formula & space group & case & theory & remark & result & measured \\
\hline
GaAlP2 & P-4m2 & - & GFN1-xTB (tight binding) & - & min. optical phonon freq. at Γ (imag. as negative) 106.0 1/cm & - \\
MnFePt6 & P4/mmm & +0.5% uniaxial strain along [110] & DFT-PBEsol & - & total magnetic moment per atom 1.07 Bohr magnetons per atom & - \\
Ni4GeSi3 & Pm & -1.2% biaxial strain in the (001) plane & DFT (LDA) & - & calculated bandgap energy 0.00 eV & - \\
TiRuO4 & Cmmm & +3% biaxial strain in the (100) plane & DFT-r2SCAN & - & total magnetic moment per atom 0.33 Bohr magnetons per atom & - \\
NbZr2GeO8 & Pmm2 & - & DFT-PBE & - & average DOS within approximately ±0.4 eV of the Fermi level 0.203 states/eV per atom & - \\
Ga2AlN3 & Cc & -3% biaxial strain in the (001) plane & DFT-PBE & - & effective mass of electrons 0.23 mₑ & - \\
CdSn2Zn3O6 & Pmm2 & - & PBE+D3(BJ) & - & volume 15.7 Å3/atom & - \\
VWCrN3 & P3m1 & on the lattice of TaWCrN3 & r²SCAN+rVV10 & - & total magnetic moment per atom 0.66 Bohr magnetons per atom & - \\
ZrTaGe2 & Pmmm & - & DFT-PBE & - & volume 18.1 Å3/atom & - \\
PbHgI4 & R-3m & - & PBE+D3(BJ) & doubtful: the cell is unstable against strain in DFT & C11 20.91 GPa; C12 22.01 GPa; C13 9.28 GPa; C33 20.75 GPa; C44 1.41 GPa & - \\
TaS2 & - & two-dimensional structure & DFT-PBE & - & workfunction 5.93 eV & - \\
AgCu5Sn2 & Pm & +2.4% uniaxial strain along [001], other dimensions held & revPBE & - & average DOS within approximately ±0.2 eV of the Fermi level 0.258 states/eV per atom & - \\
GeSi2N4 & Pm & +2.4% biaxial strain in the (001) plane, other dimensions held & GFN1-xTB (tight binding) & - & effective mass of electrons 0.80 mₑ & - \\
IrSi2 & Fm-3m & -2.4% uniaxial strain along [001] & rSCAN & - & average DOS within approximately ±0.2 eV of the Fermi level 0.320 states/eV per atom; Fermi velocity averaged over the Fermi surface 8.570 10⁵ m/s & - \\
Al3GaP4 & Cm & - & DFT-PBEsol & - & low-frequency dielectric constant 11.1 & - \\
Si3C2Ge & P3m1 & - & DFT-PBEsol & - & average DOS within approximately ±0.4 eV of the Fermi level 0.238 states/eV per atom & - \\
FePtNi2 & Pmma & +3% biaxial strain in the (100) plane, other dimensions held & DFT-PBEsol & - & total magnetic moment per atom 1.20 Bohr magnetons per atom & - \\
Sn3Si3C2 & P3m1 & - & PET-OMAD-S (machine-learned potential) & without LO-TO splitting & highest-frequency Γ mode without LO–TO splitting 640 1/cm & - \\
Al3PAsSb & P3m1 & -2% uniaxial strain along [11-20] & GW (G0W0 from PBE) & - & calculated smallest direct gap 1.031 eV & - \\
W2MoSi6 & C222 & +1% biaxial strain in the (010) plane & DFT-PBEsol & - & unit-cell edge length a 4.622 Å; lattice constant b 7.895 Å; lattice parameter c 6.659 Å; ρ_calc 8.640 g/cm³; average nearest-neighbour interatomic distance 2.579 Å; shortest center-to-vertex distance in the Mo coordination polyhedron 2.588 Å & - \\
LaYO3 & P3m1 & - & GW (G0W0 from PBE) & - & calculated smallest direct gap 6.282 eV & - \\
PdO & P63mc & - & DFT-PBE & - & volume 12.8 Å3/atom & PdO (P42/mmc): volume 12.23 Å³/atom (diffraction) \\
TaMnB4 & P63mc & spins ferromagnetic & DFT-r2SCAN & - & total magnetic moment per atom 0.36 Bohr magnetons per atom & - \\
α-cristobalite GeO2 & - & - & PET-OMat-S+D3(BJ) (machine-learned potential) & - & shear modulus (VRH average) 22.48 GPa; E_Hill 50.74 GPa; C11 48.16 GPa; C12 7.62 GPa; C13 13.62 GPa; C33 38.93 GPa & GeO2 (amorphous): shear modulus 18 GPa; GeO2 (amorphous, glass): Young's modulus 43.3 GPa \\